Simulation summary

Formula; Space group; System; experiment; Method; Remark; Result
TiRu; Pm-3m; at the lattice parameters of ZrRu; -; DFT-PBE; -; compression modulus 88 GPa
Al6N5P; P-6m2; -; -; PBE+D3(BJ); -; directionally averaged hole effective mass (harmonic mean) 1.609 m₀
InBBi2; R3m; -; -; DFT (r2SCAN); -; average Fermi velocity 6.691 10⁵ m/s
beta-InSe; -; -; -; PBE+D3(BJ); -; atomic volume 29.5 Å^3/atom
ordered AlP0.5Sb0.5; P3m1; -; -; PBE+D3(BJ); doubtful: it includes the strain energy of another functional's geometry; heat of formation -0.24 eV/atom
36R-ZnS; R3m; -; ZnS (wurtzite, P63mc): density 4.1 g/cm³ (300 K); DFT (r2SCAN); -; "a-axis lattice constant 3.808 angstrom; c-axis lattice parameter 112.0 angstrom; mass density 4.142 g cm⁻³; ⟨d_NN⟩ 2.332 angstrom; shortest Zn–X distance (X any atom) 2.330 angstrom"
B2 TiCo; -; -; -; DFT-PBEsol; "doubtful; without LO-TO splitting"; ω_max(Γ) 227 cm⁻¹
SnSSe; -; two-dimensional structure, +1.2% equibiaxial in-plane strain; -; rev-vdW-DF2; without LO-TO splitting; ω_max(Γ) 304 cm⁻¹
Li2LuInI6; Fm-3m; -; -; PET-OMat-S (machine-learned potential); -; atomic volume 49.0 Å^3/atom
alpha-GeTe; -; -; highest zone-centre phonon 127 cm⁻¹ (rhombohedral ferroelectric, Raman scattering); DFT-PBE; without LO-TO splitting; ω_max(Γ) 155 cm⁻¹
HfW3Mo2N6; C2/m; -2.4% biaxial strain in the (001) plane; -; DFT-PBE; -; "a-axis lattice constant 14.58 angstrom; unit-cell parameter b 2.828 angstrom; c-axis lattice parameter 5.863 angstrom; mass density 13.82 g cm⁻³; ⟨d_NN⟩ 2.166 angstrom; minimum first-shell coordination distance d_min of Mo 2.155 angstrom"
GaBNP; P-6m2; -; -; DFT (LDA); -; heat of formation -0.17 eV/atom
MgCd2Te3; P3m1; -; -; DFT-PBEsol; doubtful; mean electronic dielectric constant ε_∞ 7.753
cubic CuRh2O4; -; external pressure of 9 GPa; CuRh2O4 (I41/amd) at ambient pressure: volume 10.76 Å³/atom (295 K, diffraction); MACE-MPA-0 (machine-learned potential); -; atomic volume 10.8 Å^3/atom
ordered Sn0.5Ge0.5O; Cm; -; -; GW (G0W0 from PBE); -; calculated bandgap energy 2.04 eV
Ca2PtZn; Amm2; uniaxial strain ε = +1.6% along [010]; -; DFT-PBE; -; "a-axis lattice constant 4.336 angstrom; unit-cell parameter b 4.295 angstrom; c-axis lattice parameter 10.75 angstrom; mass density 5.651 g cm⁻³; ⟨d_NN⟩ 2.824 angstrom; minimum first-shell coordination distance d_min of Zn 2.565 angstrom"